| Formula | Space group | System | Method | Remark | Result | observed |
|---|---|---|---|---|---|---|
| Al-Nb-Co compound AlNbCo₆ | P4/mmm | V_Al× center, periodic cell with 32 atoms | DFT-LDA | doubtful | DOS within ~0.4 eV of EF 1.476 states/eV per atom; spin polarisation of the electronic states near the Fermi level -16.99 %; total spin moment per cell 8.363 μ_B; maximum site-projected spin moment 0.837 μ_B | - |
| Sn₂GeSiO₈ | Pm | - | HSE06 hybrid DFT | - | calculated VBM–CBM gap 3.38 eV | - |
| antifluorite K₂OsBr₆ | - | - | r2SCAN meta-GGA | doubtful: the result may have an error that comes from the set-up or the analysis | DOS within ~0.4 eV of EF 0.393 states/eV per atom | - |
| CsK2RbI2Br2 | I-4m2 | neutral K vacancy (next to 4 Br and 2 I), 32-atom cell | DFT (PBEsol) | doubtful: the moment doesn't fit the electron count, so bands are partly filled on this k-mesh | calculated largest gap near EF 4.147 eV; calculated ε(lowest unoccupied) − ε(highest occupied) 0.000 eV | - |
| calcium zinc copper oxide (Ca₃ZnCu₂O₆) | P2/m | N_O center (site 3 of 4), x_N = 16.7% | DFT (PBE) | - | a-axis lattice constant 5.623 Å; unit-cell parameter b 3.504 Å; unit-cell parameter c 8.157 Å; mean dopant-site bond length (CN = 2) 1.752 Å; volumetric strain based on volume per atom 9.569 % | - |
| FeB-type TiSi | Pnma | (100) slab, 6.5-Å-thick slab | optB86b-vdW | doubtful: it includes the strain energy of another functional's geometry | γ_surf 2.63 J/m2 | - |
| alpha-AuTi3 | Pm-3m | (111) surface, 11.6 Å film | EAM (force field) | - | γ_surf 1.12 J/m2 | - |
| Cu6In3Sc2GaO12 | P-31m | - | HSE06 hybrid DFT | doubtful: it includes the strain energy of another functional's geometry | mixing energy relative to Cu₂InGaO₄ and Cu₂InScO₄ in the P3̄m1 structure 5.126 meV/atom | - |
| W-Mo compound WMo | Cmmm | (010) slab, 9.0-Å-thick slab | r2SCAN+rVV10 | doubtful: it includes the strain energy of another functional's geometry | γ_surf 3.60 J/m2 | - |
| B2 CsBr | - | - | r2SCAN meta-GGA | - | Voigt–Reuss–Hill shear modulus 9.45 GPa; VRH Young's modulus 23.59 GPa; elastic stiffness constant C11 30.76 GPa; elastic stiffness constant C12 8.01 GPa; elastic stiffness constant C44 8.35 GPa; VRH Poisson's ratio 0.248 | shear modulus 8.8 GPa (cubic, polycrystal, 293 K), Young's modulus 23 GPa (cubic, polycrystal, 293 K), C11 34.37 GPa (single crystal, 4.2 K), C12 8.07 GPa (CsCl type, single crystal, 298 K), C44 7.49 GPa, Poisson's ratio 0.263 (298 K, adiabatic, Hill average of single-crystal elastic constants, ultrasonic) |
| sodium hydride (NaH) | Fm3̄m | - | DFT (PBEsol) | - | volume per atom 13.6 Å³/atom | volume 14.53 Å³/atom (diffraction) |
| L12 Cu₃Pt | - | (111) slab, 10.6-Å-thick slab | WC | doubtful: it includes the strain energy of another functional's geometry | γ_surf 1.70 J/m2 | - |
| P2-NaCoO2 | P63/mmc | - | DFT (PBE) | - | calculated direct gap Eg,dir 0.928 eV | - |
| Mn₂OS | R3̄m | V_Mn× center, periodic cell with 28 atoms | DFT (PBEsol) | not the ground state | DOS within ~0.4 eV of EF 0.545 states/eV per atom; spin polarisation of the electronic states near the Fermi level -3.07 %; total spin moment per cell 52.68 μ_B; maximum site-projected spin moment 3.870 μ_B | - |
| Ta-V-Ru compound TaVRu₂ | P4/mmm | - | DFT (PBEsol) | - | bulk modulus K 273 GPa | - |
| beta-Sn | I4₁/amd | - | r2SCAN meta-GGA | - | a-axis lattice constant 5.877 Å; unit-cell parameter c 3.196 Å; ρ_calc 7.143 g cm⁻³; mean nearest-neighbor separation 3.045 Å; shortest interatomic contact 3.045 Å | a = 5.832, c = 3.181 Å (white tin, tetragonal), density 7.298 g/cm³ (β, white, 298 K) |